DFT results

Q: What does GFN1-xTB (tight binding) give for the niobium tungsten selenide NbW3Se8 (space group Imm2)?
A: The density of states within about 0.4 eV of the Fermi level is 0.358 states/eV per atom.

Q: What does MACE-MPA-0 (machine-learned potential) give for ordered Sr0.5Ca0.5NbO3 (space group P4/mmm)?
A: The lowest optical phonon at the zone centre (negative if imaginary) is -124.9 cm⁻¹.

Q: What does rev-vdW-DF2 give for ordered MoTe1.75Se0.25 (space group Cm) ((100) plane strained biaxially by -3.6%) (remark: doubtful: two programs disagree under rev-vdW-DF2)?
A: The hole mass (harmonic mean over directions) is 0.707 m_e and the energy relative to the unstrained cell is 34.35 meV/atom.

Q: What does DFT (r2SCAN) give for ScHg2AgSe2S2 (space group P1)?
A: The formation energy is -0.70 eV/atom.

Task: estimate the MACE-MPA-0 (machine-learned potential) result for ordered InP0.25As0.5Sb0.25 (space group P-4m2).
Answer: formation energy -0.20 eV/atom

Task: estimate the AM05 result for the Sc-Ir-Pd compound Sc4Ir3Pd (space group Cmmm).
Answer: density of states within about 0.2 eV of the Fermi level 0.368 states/eV per atom

Q: What does DFT (r2SCAN) give for the strontium palladium bromide SrPdBr6 (space group R-3)?
A: The elastic Debye temperature is 148.8 K.

Q: What does DFT (r2SCAN) give for the Mn-Fe-Ni compound MnFe3Ni12 (space group P4/mmm) (uniaxial strain ε = -0.5% along [110])?
A: The volume is 10.9 Å³/atom.

Q: What does MS-B86bl give for ordered CsMg0.5Cd0.5Sb0.75As0.25 (space group Fmm2) (at a pressure of 0.5 GPa)?
A: The theoretical band gap is 0.46 eV.

Task: estimate the DFT (r2SCAN) result for CoSn2 (space group I4/mcm) (-2.25% uniaxial strain along [001]).
Answer: mean transverse strain 0.509 %

Task: estimate the DFT (r2SCAN) result for Ta2LaSi2C (space group P4/mmm).
Answer: density of states within about 0.2 eV of the Fermi level 0.523 states/eV per atom

Q: What does DFT (PBEsol) give for the palladium silver selenide PdAg2Se (space group Cmcm)?
A: The volume is 17.6 Å³/atom.

Task: estimate the DFT (LDA) result for MoNbS4 (space group P-6m2).
Answer: density of states within about 0.2 eV of the Fermi level 0.442 states/eV per atom

Task: estimate the optPBE-vdW result for Co2NiCu2 (space group C2/m) (+1% uniaxial strain along [010]).
Answer: density of states within about 0.2 eV of the Fermi level 1.053 states/eV per atom, spin polarisation near the Fermi level -68.49 % and largest spin moment on one atom 1.524 μB

Q: What does r²SCAN+D4 give for C6H13ClN2 (space group Cmc2_1)?
A: The volume is 8.0 Å³/atom.
When it is measured, the volume is 8.37 Å³/atom (120 K, diffraction).

Q: What does DD-RSH-CAM give for Ruddlesden-Popper Ba2ZrO4 (space group I4/mmm) (+1.5% shear strain between [001] and [100])?
A: The theoretical band gap is 5.84 eV.

Q: What does DFT (r2SCAN) give for the magnesium tantalum oxide Mg2Ta2O7 (space group C2/m)?
A: The lattice constant a is 6.553 Å, the lattice constant b is 8.749 Å, the lattice constant c is 5.295 Å, the density is 5.831 g/cm³, the mean distance to the nearest neighbour is 1.894 Å and the β of the conventional cell is 101.4 °.

Q: What does DFT (LDA) give for the barium zinc oxide BaZn7O8 (space group P3m1) (remark: doubtful: it includes the strain energy of another functional's geometry)?
A: The formation energy is -1.82 eV/atom.

Q: What does DFT (LDA) give for Zr2FeCo (space group P4/mmm) (remark: doubtful: it includes the strain energy of another functional's geometry)?
A: The formation energy is -0.29 eV/atom.

Q: What does DFT (r2SCAN) give for cooperite (platinum(II) sulfide) ((001) plane strained biaxially by +0.75%)?
A: The energy relative to the unstrained cell is 1.078 meV/atom and the mean in-plane stress, positive in tension is 1.279 GPa.

Q: What does HSE12s give for YCuO3 (space group R-3c) (-0.8% biaxial strain in the (0001) plane)?
A: The density of states within about 0.2 eV of the Fermi level is 0.153 states/eV per atom, the energy relative to the unstrained cell is 1.535 meV/atom and the mean in-plane stress, positive in tension is -3.033 GPa.

Q: What does r²SCAN+D3(BJ) give for selenium dioxide (space group Pmc2_1) ((010) plane strained biaxially by +1%)?
A: The hole mass (harmonic mean over directions) is 2.302 m_e, the median energy of the optical transitions is 7.221 eV, the energy relative to the unstrained cell is 0.474 meV/atom and the mean in-plane stress, positive in tension is 0.804 GPa.

Task: estimate the DFT (PBEsol) result for cubic potassium hexabromotellurate (uniaxial strain ε = -3% along [001]).
Answer: volume 33.1 Å³/atom
Measurements on unstrained K2TeBr6 (Fm-3m) find a volume of 34.47 Å³/atom (diffraction).

Q: What does DFT (r2SCAN) give for the zirconium iridium nickel germanide Zr2IrNiGe4 (space group Pm) (uniaxial strain ε = -1.5% along [001])?
A: The longest distance from Ni to its first shell of neighbours is 2.471 Å and the mean transverse strain is 0.627 %.

Task: estimate the DFT (PBEsol) result for ordered Hf0.5Zr1.5MoGe2 (space group Amm2).
Answer: formation energy -0.74 eV/atom

Q: What does MACE-MPA-0 (machine-learned potential) give for the potassium zirconium tantalum carbide K2ZrTaC6 (space group Fm-3m)?
A: The bulk modulus is 70 GPa.

Q: What does DFT (PBEsol) give for La2LiO3H (space group Immm) (shear strain of +1.5% between the [100] and [010] directions)?
A: The hole mass (harmonic mean over directions) is 0.903 m_e, the energy relative to the unstrained cell is 0.546 meV/atom and the shear stress is 0.976 GPa.

Q: What does DFT (PBEsol) give for Cs2LiRhF6 (space group Fm-3m)?
A: The bulk modulus is 43 GPa.

Q: What does LDA+U give for the cesium potassium tungsten bromide CsKWBr6 (space group F-43m) (remark: doubtful: a missing or small moment may come from starting with too little spin, or none)?
A: The density of states within about 0.2 eV of the Fermi level is 0.980 states/eV per atom.

Task: estimate the DFT (r2SCAN) result for the Al-Y-Ag compound AlYAg2 (space group Fm-3m).
Answer: elastic constant C44 27.20 GPa, Poisson's ratio (Hill average) 0.391, longitudinal speed of sound in a polycrystal 4.152 km/s, transverse speed of sound in a polycrystal 1.754 km/s and elastic Debye temperature 218.9 K

Q: What does r²SCAN+rVV10 give for the Sc-Ni compound ScNi2 (space group Fd-3m) (uniaxial strain ε = -1% along [001])?
A: The density of states within about 0.2 eV of the Fermi level is 0.678 states/eV per atom, the energy relative to the unstrained cell is 0.589 meV/atom and the uniaxial stress, positive in tension is -1.389 GPa.

Q: What does hybrid DFT (HSE06) give for Ca2MgPt4Ge3 (space group P-4m2) (-1% biaxial strain in the (110) plane)?
A: The theoretical band gap is 0.00 eV.